Simulation summary

We ran r2SCAN on W3Sb (P4/nmm) and found that its rigidity modulus is 59 GPa and its Young's modulus (Y) is 150 GPa.
When YCuOBr2 (P4/nmm) is calculated with r2SCAN, the rigidity modulus is 16 GPa and the Young's modulus (Y) is 38 GPa.
We ran r2SCAN+rVV10 on MgSnN2 (Pna21) and found that its rigidity modulus is 66 GPa and its Young's modulus (Y) is 170 GPa.
We ran r2SCAN+D3 on Rh2Pt3Bi2Sb4 (P-3m1) and found that its rigidity modulus is 30 GPa and its Young's modulus (Y) is 83 GPa.
We ran r2SCAN+U+rVV10 on NaNiAsO4 (R-3) and found that its rigidity modulus is 38 GPa and its Young's modulus (Y) is 99 GPa.
When Sc2Hf3O3 (P6_3/mmc) is calculated with r2SCAN, the rigidity modulus is 81 GPa and the Young's modulus (Y) is 208 GPa.
When CuGa5O8 (F-43m) is calculated with r2SCAN, the rigidity modulus is 65 GPa and the Young's modulus (Y) is 174 GPa.
We ran r2SCAN on EuSc4O6 (Cmcm) and found that its rigidity modulus is 85 GPa and its Young's modulus (Y) is 218 GPa.
We ran r2SCAN on SrNiGa3 (I4mm) and found that its rigidity modulus is 37 GPa and its Young's modulus (Y) is 94 GPa.
When Mg2MnFe2H10 (P1) is calculated with r2SCAN, the rigidity modulus is 56 GPa and the Young's modulus (Y) is 134 GPa.
When Zr6Te5 (Amm2) is calculated with r2SCAN+rVV10, the rigidity modulus is 47 GPa and the Young's modulus (Y) is 114 GPa.
When anti-Ruddlesden-Popper Sr4Sb2O (I4/mmm) is calculated with r2SCAN+rVV10, the rigidity modulus is 32 GPa and the Young's modulus (Y) is 78 GPa.
When Ir5Si4 (P2_1/m) is calculated with r2SCAN, the rigidity modulus is 98 GPa and the Young's modulus (Y) is 259 GPa.
When BaCu2SnSeS3 (Ama2) is calculated with r2SCAN, the rigidity modulus is 26 GPa and the Young's modulus (Y) is 65 GPa.
We ran r2SCAN on half-Heusler ZrRuSb and found that its rigidity modulus is 50 GPa and its Young's modulus (Y) is 135 GPa.
We ran r2SCAN+rVV10 on GaAlSe3 (Pnma) and found that its rigidity modulus is 22 GPa and its Young's modulus (Y) is 57 GPa.
We ran r2SCAN on Mo36Se43 (P3) and found that its rigidity modulus is 13 GPa and its Young's modulus (Y) is 36 GPa.
We ran r2SCAN+rVV10 on ZrRh2SnSb2 (P-4m2) and found that its rigidity modulus is 40 GPa and its Young's modulus (Y) is 110 GPa.
We ran r2SCAN on TaW3 (C2/m) and found that its rigidity modulus is 132 GPa and its Young's modulus (Y) is 343 GPa.
Experimentally, Sc2Si2O7 (beta (type C), C2/m) has a Young's modulus of 229 GPa (ceramic, 300 K, nanoindentation). When Sc2Si2O7 (P-1) is calculated with r2SCAN, the rigidity modulus is 60 GPa and the Young's modulus (Y) is 150 GPa.
When PdSnTe3 (Pnma) is calculated with r2SCAN+rVV10, the rigidity modulus is 13 GPa and the Young's modulus (Y) is 34 GPa.
When Sr2LaSbS2 (P-3m1) is calculated with r2SCAN+rVV10, the rigidity modulus is 21 GPa and the Young's modulus (Y) is 55 GPa.
We ran r2SCAN on AlMoO4 (C2/m) and found that its rigidity modulus is 147 GPa and its Young's modulus (Y) is 370 GPa.
When Lu5MgAl5SiO18 (P-1) is calculated with r2SCAN, the rigidity modulus is 128 GPa and the Young's modulus (Y) is 323 GPa.
We ran r2SCAN on Ta2VCdP2S2 (R-3m) and found that its rigidity modulus is 38 GPa and its Young's modulus (Y) is 99 GPa.
When TlCrO4Cl (P4/n) is calculated with r2SCAN+U, the rigidity modulus is 10 GPa and the Young's modulus (Y) is 27 GPa.
When Rb6PbBr8 (R-3) is calculated with r2SCAN+rVV10, the rigidity modulus is 6 GPa and the Young's modulus (Y) is 17 GPa.
When Ga3GeS4 (P3m1) is calculated with r2SCAN, the rigidity modulus is 8 GPa and the Young's modulus (Y) is 21 GPa.
We ran r2SCAN+rVV10 on tetragonal TlInTe2 (I4/mcm) and found that its rigidity modulus is 16 GPa and its Young's modulus (Y) is 40 GPa.
When CdGa35N36 (P3m1) is calculated with r2SCAN, the rigidity modulus is 105 GPa and the Young's modulus (Y) is 266 GPa.
When Ba7Ag2Bi (Cmc2_1) is calculated with r2SCAN+rVV10, the rigidity modulus is 7 GPa and the Young's modulus (Y) is 19 GPa.
When Gd2CrMo2O12 (Pba2) is calculated with r2SCAN, the rigidity modulus is 28 GPa and the Young's modulus (Y) is 72 GPa.